Simulation summary

C10H4I2 [No. 14] was studied in HSE, where its computed least direct gap equals 3.39 eV, its computed band gap with spin-orbit coupling equals 3.35 eV and its computed least direct gap with spin-orbit coupling equals 3.35 eV.
TlPbVBr6 [No. 149] was studied in HSE, where its computed least direct gap equals 2.11 eV and its computed band gap with spin-orbit coupling equals 1.98 eV.
Within HSE, C18H10Cl2O2 [No. 2] is found to have a computed least direct gap of 2.91 eV and a computed band gap with spin-orbit coupling of 2.91 eV.
BaCr2PaO8 [No. 2] was studied in HSE, where its computed least direct gap equals 2.16 eV and its computed band gap with spin-orbit coupling equals 2.13 eV.
Fr2NaYCl6 [No. 225] was studied in HSE, where its computed least direct gap equals 6.53 eV, its computed band gap with spin-orbit coupling equals 6.49 eV and its computed least direct gap with spin-orbit coupling equals 6.49 eV.
Within HSE, CsFe3(SeO3)2F6 [P-3m1] is found to have a computed least direct gap of 3.82 eV.
Within HSE, KTlBaF6 [No. 163] is found to have a computed least direct gap of 5.77 eV, a computed band gap with spin-orbit coupling of 5.72 eV and a computed least direct gap with spin-orbit coupling of 5.72 eV.
RbTl3Ce2S6 [C2/m] was studied in HSE, where its computed least direct gap equals 1.36 eV, its computed band gap with spin-orbit coupling equals 1.13 eV and its computed least direct gap with spin-orbit coupling equals 1.25 eV.
Sc2VO5 [No. 33] was studied in HSE, where its computed least direct gap equals 2.56 eV.
RaLa2Cr2O7 [No. 139] was studied in HSE, where its computed least direct gap equals 3.91 eV and its computed band gap with spin-orbit coupling equals 3.86 eV.
Ca2BeN2 [I4/mmm] was studied in r²SCAN, where its computed least direct gap equals 1.52 eV.
Within HSE, BaNi2S3 [No. 92] is found to have a computed least direct gap of 2.41 eV and a computed band gap with spin-orbit coupling of 2.12 eV.
PtP4F12 [I-43m] was studied in r²SCAN+rVV10, where its computed least direct gap equals 5.53 eV and its computed band gap with spin-orbit coupling equals 5.46 eV.
Within HSE, CaGeF6 [No. 225] is found to have a computed least direct gap of 8.82 eV and a computed band gap with spin-orbit coupling of 8.81 eV.
Within HSE, C8H10N4OS2 [No. 4] is found to have a computed least direct gap of 2.35 eV and a computed band gap with spin-orbit coupling of 2.35 eV.
AgVF6 [R-3m] was studied in r²SCAN, where its computed least direct gap equals 1.66 eV.
Within r²SCAN, Ca2BiZnO5 [No. 36] is found to have a computed least direct gap of 0.57 eV and a computed band gap with spin-orbit coupling of 0.23 eV.
In experiments on NbFeSb (F-43m), the band gap is 0.51 eV (at an unstated temperature, from high-temperature transport measurements). NbFeSb [No. 216] was studied in HSE, where its computed least direct gap equals 2.12 eV, its computed band gap with spin-orbit coupling equals 1.25 eV and its computed least direct gap with spin-orbit coupling equals 2.11 eV.
Within HSE, Ca4P2Te [No. 122] is found to have a computed least direct gap of 2.48 eV, a computed band gap with spin-orbit coupling of 2.34 eV and a computed least direct gap with spin-orbit coupling of 2.41 eV.
Within HSE, NaLi2YAs2 [P-3m1] is found to have a computed least direct gap of 2.00 eV and a computed band gap with spin-orbit coupling of 0.83 eV.
Within HSE, Ba3CeZrS6 [No. 167] is found to have a computed least direct gap of 0.83 eV.
zincalstibite (Zn2AlSb(OH)12) was studied in HSE, where its computed least direct gap equals 5.25 eV, its computed band gap with spin-orbit coupling equals 4.80 eV and its computed least direct gap with spin-orbit coupling equals 5.25 eV.
Within HSE, K2EuBr4 [Pbam] is found to have a computed least direct gap of 3.23 eV.
YBi7Ti6O24 [No. 1] was studied in r²SCAN, where its computed least direct gap equals 2.83 eV and its computed band gap with spin-orbit coupling equals 2.54 eV.